First-principles data

According to LDA+SOC, rock-salt stannous selenide (remark: without LO-TO splitting) has a highest-frequency Γ mode without LO–TO splitting of 54 1/cm.
According to DFT-PBEsol, ZrGeSi2O8 (space group C2/m) (+2.4% biaxial strain in the (001) plane, other dimensions held) has a calculated direct gap E$_g$,dir of 2.672 eV.
At the PBEsol+SOC level, SiGe (space group P63/mmc) (at 4.5 GPa) shows a calculated bandgap of 0.00 eV. Measurements on Si0.5Ge0.5 (alloy, amorphous) find an optical gap of 1.43 eV (film, hydrogenated a-Si,Ge:H, about 50 at.% Ge, magnetron sputtered, Tauc plot).
At the PET-MAD-S 1.6 (machine-learned potential) level, tetragonal Ca1 O9 Pb2 Zr3 (space group P4mm, tetragonal) (biaxially strained by -0.5% in the (001) plane) shows an average volume per atom of 14.4 Å³/atom.
At the AM05 level, α-NiS (space group P63/mmc) (+3.6% biaxial strain in the (0001) plane) (remark: without LO-TO splitting) shows a highest-frequency Γ mode without LO–TO splitting of 272 1/cm. When unstrained NiS (R3m) is measured, the highest zone-centre phonon is 370 cm⁻¹ (Raman).
At the DFT (LDA) level, cubic Nb1 O6 Pb2 Zr1 (space group Fm-3m, cubic) shows an average DOS within approximately ±0.2 eV of the Fermi level of 0.393 states/eV per atom.
According to DFT-PBEsol, Ti2SeS (space group P-6m2) has an average DOS within approximately ±0.2 eV of the Fermi level of 0.545 states/eV per atom and an average Fermi velocity of 2.477 10⁵ m/s.
According to MACE-MPA-0 (machine-learned potential), monoclinic ordered Hg$_{0.5}$Zn$_{0.5}$S$_{0.625}$Se$_{0.375}$ (space group Cm, monoclinic) ([100] axis strained by +3%, remaining dimensions unchanged) has a strain energy of 6.039 meV per atom and a stress along the uniaxial loading direction (positive for tension) of 2.553 GPa.
At the vdW-DF2 level, In2AlAs3 (space group P3m1) shows a C$_{44}$ of 21.95 GPa, a Poisson's ratio (Voigt–Reuss–Hill average) of 0.256, a theoretical Vickers hardness (H$_v$, empirical model) of 3.730 GPa, a longitudinal sound velocity v$_l$ (polycrystalline) of 4.122 km s⁻¹, a transverse wave speed c$_T$ in a polycrystalline solid of 2.362 km s⁻¹ and a Debye characteristic temperature from elastic data of 251.2 K.
According to DFT-PBEsol, orthorhombic In2 N7 Sc5 (space group Immm, orthorhombic) (ε_[100] = -1.6%, uniaxial) has a strain energy of 3.586 meV per atom and a stress along the uniaxial loading direction (positive for tension) of -6.058 GPa.
According to DFT-PBEsol, tetragonal ordered AlAs$_{0.25}$Sb$_{0.75}$ (space group I-42m, tetragonal) (biaxially strained by -1.2% in the (001) plane) has a hole conductivity effective mass (directional harmonic mean) of 0.187 m0, a strain energy of 2.228 meV per atom and a half-trace of the in-plane stress tensor (compression negative) of -1.066 GPa.
According to PET-OMat-S (machine-learned potential), NaTl-type LiCd (remark: without LO-TO splitting) has a highest-frequency Γ mode without LO–TO splitting of 305 1/cm.
According to RPBE, rhombohedral S8 Sn3 Zr1 (space group R-3m, rhombohedral) (ε_[0001] = -3%, uniaxial) has an average volume per atom of 25.0 Å³/atom.
At the DFT (r2SCAN) level, cubic red copper oxide (Cu$_2$O) (space group Pn-3m, cubic) shows a bulk elastic modulus of 127 GPa. Experiment gives it a bulk modulus of 110 GPa (cuprite, low-temperature limit).
According to DFT-PBE, monoclinic ordered Pb$_3$Hg$_{0.5}$Zn$_{0.5}$Se$_4$ (space group P2/m, monoclinic) (biaxially strained by +1.2% in the (001) plane) has a longest Hg–neighbour distance in the first coordination sphere of 2.526 Å and a (001) out-of-plane strain of -0.729 %.
At the PW91 level, a free-standing 2D crystal of Ge1 Sb2 Se2 Te2 (remark: doubtful) shows a valence band maximum below the vacuum level of 5.14 eV.